First-principles data

compound; space group; system; method; remark; ω_max(Γ) [cm^-1]; experiment
monoclinic SbNO; Cc, no. 9; -; GGA-PBEsol; without LO-TO splitting; 846; -
cubic GaSc3O; Pm-3m, no. 221; -; r²SCAN; without LO-TO splitting; 522; -
Li2HgSiSSe3; Cm; -; r²SCAN; without LO-TO splitting; 497; -
HfCrSi2C4; P3m1; -; HISS; without LO-TO splitting; 905; -
rhombohedral ScCaS2; R-3m, no. 166; -; PET-OMat-S (machine-learned potential); without LO-TO splitting; 293; -
HgZnCdSe3; Cc; -; Stillinger-Weber (force field); without LO-TO splitting; 310; -
PtAl; Pmmn; -; PET-OMat-S (machine-learned potential); without LO-TO splitting; 325; -
Sr3AsIBr2; P4/mmm; -; HSEsol; without LO-TO splitting; 163; -
3R-MoS2; -; ε_[1-100] = +2%, uniaxial; LDA; without LO-TO splitting; 467; unstrained MoS2 (P63/mmc): highest zone-centre phonon 470 cm⁻¹ (300 K, infrared reflectivity)
tetragonal AlMgGa4Ni6; I4/mmm, no. 139; -; r²SCAN; without LO-TO splitting; 348; -
orthorhombic Na2RbH3; Immm, no. 71; -; PET-MAD-S 1.6 (machine-learned potential); without LO-TO splitting; 898; -
rhombohedral AlTe; R3m, no. 160; -; r²SCAN+D3(BJ); without LO-TO splitting; 441; -
tetragonal CuLaSi3; I4mm, no. 107; -; GGA-PBEsol; without LO-TO splitting; 355; -
monoclinic Sn4Ni3; C2/m, no. 12; -; HSE06; without LO-TO splitting; 245; -
monoclinic ZrSn2F8; C2/m, no. 12; (001) plane strained biaxially by +2.4%; rVV10; without LO-TO splitting; 554; -
tetragonal Li2NaKTe2; P4mm, no. 99; -; GGA-PBEsol; without LO-TO splitting; 347; -
Mg3Zn3S5Se; P3m1; -; r²SCAN; without LO-TO splitting; 413; -
cubic RhTiAs; F-43m, no. 216; -; GGA-PBEsol; without LO-TO splitting; 257; -
Cs2WO2S2; C2/c; -1.5% biaxial strain in the (001) plane; GGA-PBEsol; without LO-TO splitting; 888; -
orthorhombic Cr3VB2; Fmm2, no. 42; ε_[001] = +0.8%, uniaxial; r²SCAN; without LO-TO splitting; 686; -
Mg2SeTe; P3m1; -; GGA-PBEsol; without LO-TO splitting; 292; -
hexagonal Al2Cu2ZrY; P-6m2, no. 187; -; PET-MAD-S 1.6 (machine-learned potential); without LO-TO splitting; 314; -
cubic PbSnSr6NF; F-43m, no. 216; with the lattice vectors of Ca6SnPbNF; GGA-PBEsol; without LO-TO splitting; 461; -
tetragonal TiZnAg2Te4; I-4, no. 82; -; BEEF-vdW; without LO-TO splitting; 258; -
trigonal Al2Ga2N3As; P3m1, no. 156; (0001) plane strained biaxially by +2%; GGA-PBEsol; without LO-TO splitting; 674; -
tetragonal BiNaF4; P4/mmm, no. 123; -; SevenNet-l3i5 (machine-learned potential); without LO-TO splitting; 365; -
tetragonal Ni2TaSi2; I4/mmm, no. 139; -; HISS; without LO-TO splitting; 576; -
BaSrF2; R-3m; +3% biaxial strain in the (0001) plane; r²SCAN; without LO-TO splitting; 283; -
orthorhombic SnPbTe2; Pmmn, no. 59; -; GGA-PBEsol; without LO-TO splitting; 106; Pb0.5Sn0.5Te (alloy, cubic rocksalt, Fm-3m): highest zone-centre phonon 41.13 cm⁻¹ (300 K, inelastic neutron scattering)
rhombohedral ordered Mg0.8Zn0.2Se; R3m, no. 160; ε_[1-100] = +1.5%, uniaxial; GGA-PBEsol; without LO-TO splitting; 326; -
orthorhombic Ga3InSb3As; Pmm2, no. 25; ε_[100] = +1.5%, uniaxial; MACE-MPA-0 (machine-learned potential); without LO-TO splitting; 216; -
tetragonal ordered Fe3Sn0.5Si0.5; P4/mmm, no. 123; -; HISS; "doubtful: the run may have ended in a false, metastable or unconverged electronic or spin state; without LO-TO splitting"; 457; -